DFT results

* PrOCl (P4/nmm), -3% biaxial strain in the (001) plane: DFT-LDA lattice parameter a 3.799 Å, cell length c 6.921 Å, D_calc 6.395 g/cm3, mean nearest-neighbor separation 2.510 Å, minimum distance from O to its nearest neighbors 2.270 Å, longest center-to-vertex distance in the O coordination polyhedron 2.270 Å [measured: unstrained PrOCl (PbFCl type, P4/nmm): a = 4.051, c = 6.81 Å]
* monoclinic Nb₆C₅, +4.5% equibiaxial strain in (010), other strain components zero: optB88-vdW electronic DOS in a window of about ±0.4 eV centered on the Fermi energy 0.370 states/eV per atom
* InSbSeTe₂, 2D form, both in-plane lattice constants changed by +0.5%: LAK (remark: doubtful) IP 5.61 eV
* Ge₂STe (Cm), +2.4% uniaxial strain parallel to [100]: DFT (PBE) average volume per atom 25.2 Å³ per atom
* HfZr (P-6m2): DFT (PBE) average volume per atom 22.9 Å³ per atom
* Ni₃Sn₂Sb₂ (C2/m), under biaxial strain of +1% in the (100) plane: DFT (PBEsol) longest center-to-vertex distance in the Sb coordination polyhedron 2.679 Å, out-of-plane strain ε⊥ for the (100) orientation -1.019 %
* Ti3Nb2Al11 (P4mm): PET-MAD-S 1.6 (machine-learned potential) average volume per atom 15.8 Å³ per atom
* calcite-type ScBO₃: vdW-DF-cx me* 1.42 m0
* SnSi₃ (P-4m2), +2% equibiaxial strain in (110), other strain components zero: DFT (PBEsol) lowest zone-center optical phonon frequency (negative if imaginary) 97.01 cm⁻¹
* TaC (P6₃/mmc), pressurized to 10 GPa: r2SCAN meta-GGA average volume per atom 11.4 Å³ per atom [measured: TaC (Fm-3m) at ambient pressure: volume = 11.04 Å³/atom (diffraction)]
* VCo₂NiSi₂ (Pmc2₁), under biaxial strain of +0.8% in the (001) plane: DFT-LDA electronic DOS in a window of about ±0.4 eV centered on the Fermi energy 0.972 states/eV per atom, spin polarisation in the vicinity of the Fermi level 13.86 %, maximum local spin moment 0.992 μ_B
* MgZnO₂ (P4/mmm), +3% equibiaxial strain in (001), other strain components zero: LDA+U lowest zone-center optical phonon frequency (negative if imaginary) 163.3 cm⁻¹
* BaZrSi₃O₉ (P-6c2), under biaxial strain of -1.5% in the (0001) plane: PET-MAD-S 1.6+D3(BJ) (machine-learned potential) ΔE vs. the undeformed cell 3.277 meV per atom, average in-plane stress (σxx + σyy)/2 (tensile > 0) -2.512 GPa
* TaWSe₂Te₂ (P3m1), under biaxial strain of -1.5% in the (0001) plane: PBE+D3(BJ) (remark: doubtful) electronic DOS in a window of about ±0.4 eV centered on the Fermi energy 0.484 states/eV per atom
* AgCuAl (P3m1): PET-OMat-S (machine-learned potential) average volume per atom 15.1 Å³ per atom
* NbMo3Se8 (Pmm2), -2.25% biaxial strain in the (001) plane: PBE+D3(BJ) (remark: doubtful) electronic DOS in a window of about ±0.4 eV centered on the Fermi energy 0.274 states/eV per atom